{"compound": "3C-AlN", "method": "GGA-PBE", "volume [Å³/atom]": 10.7, "expt.": "AlN (P63mc): volume 10.43 Å³/atom (diffraction)"}
{"compound": "orthorhombic Ta3N5", "method": "LDA", "remark": "doubtful: it includes the strain energy of another functional's geometry", "energy of formation [eV/atom]": -1.65, "expt.": "formation enthalpy -849.8 kJ/mol (powder, high-temperature oxide melt drop solution calorimetry)"}
{"compound": "ordered LuTa0.5Nb0.5O4", "space_group": "P2, monoclinic", "method": "GGA-PBE", "remark": "doubtful: it includes the strain energy of another functional's geometry", "energy of formation [eV/atom]": -3.15}
{"compound": "ordered PdGe0.5Si0.5", "space_group": "P4/mmm, tetragonal", "method": "PET-MAD-S 1.6 (machine-learned potential)", "volume [Å³/atom]": 15.2}
{"compound": "Ni2FeMn", "space_group": "Pmmm, orthorhombic", "method": "PET-OMat-S (machine-learned potential)", "bulk modulus [GPa]": 129}
{"compound": "RuGe", "space_group": "Pm-3m, cubic", "system": "(110) slab, 12.9 Å film", "method": "r²SCAN", "work function [eV]": 4.81}
{"compound": "WSnS2Se2", "space_group": "P3m1", "method": "r²SCAN+rVV10", "density of states within about 0.4 eV of the Fermi level [states/eV per atom]": 0.206}
{"compound": "Be4NiSi", "space_group": "F-43m", "system": "neutral Ni-on-Be antisite, 24-atom cell", "method": "GGA-PBEsol", "mean outward shift of the defect site's first shell of neighbours [Å]": 0.036, "largest shift of a host atom [Å]": 0.111}